| Crystal | Space group | Case | Method | Remark | Result | measured |
|---|---|---|---|---|---|---|
| Ga$_4$C$_3$ | No. 166 | -1.6% biaxial strain parallel to (0001) | GGA-PBEsol | doubtful: the gap is so narrow that the bands may be crossed or inverted | calculated band gap 0.07 eV | - |
| WO3 | P-421m | - | r²SCAN | without LO-TO splitting | maximum zone-center phonon frequency (no LO-TO splitting) 1059 cm-1 | - |
| CuIn$_2$PSe$_2$ | No. 119 | 8 GPa | SCAN+rVV10 | - | calculated band gap 0.42 eV | - |
| ScBa$_2$TaO$_6$ | No. 38 | - | AM05 | - | calculated E$_g$ (direct) 1.460 eV | ScBa2TaO6 (Fm-3m): band gap 4.66 eV (powder, diffuse reflectance) |
| Ag$_2$SiSe$_3$ | No. 14 | - | GGA-PBEsol | - | atomic volume 23.2 A^3/atom | - |
| Cs$_2$Sn$_2$O$_3$ | No. 166 | - | GAM | - | Debye temperature from elastic constants 196.9 K | - |
| TaNbC2 | R3m | - | GGA-PBEsol | - | D(E) averaged from about 0.2 eV below to about 0.2 eV above E$_F$ 0.104 states/eV per atom; modulus of rigidity (Hill average) 216.0 GPa; VRH-averaged elastic modulus E 529.3 GPa; stiffness matrix element C11 583.7 GPa; stiffness matrix element C12 162.3 GPa; stiffness matrix element C13 183.1 GPa | - |
| antifluorite Mg$_2$Si | - | -3.6% [001] uniaxial strain, lateral dimensions fixed | GGA-PBEsol | - | E$_{strained}$ − E$_{unstrained}$ 10.74 meV atom⁻¹; uniaxial normal stress (compression negative) -4.609 GPa | - |
| SrLaZn$_2$Si$_2$ | No. 12 | - | PET-OMat-S (machine-learned potential) | - | atomic volume 23.5 A^3/atom | - |
| CaTi2O4-type MgAl$_2$O$_4$ | - | - | HISS | - | calculated band gap 8.49 eV | - |
| NaInGeO$_4$ | No. 82 | - | GGA-PBEsol | doubtful | hole eff. mass (directional harmonic avg.) 5.147 m₀ | - |
| TaRh$_5$ | No. 65 | - | GGA-PBEsol | - | calculated band gap 0.00 eV | - |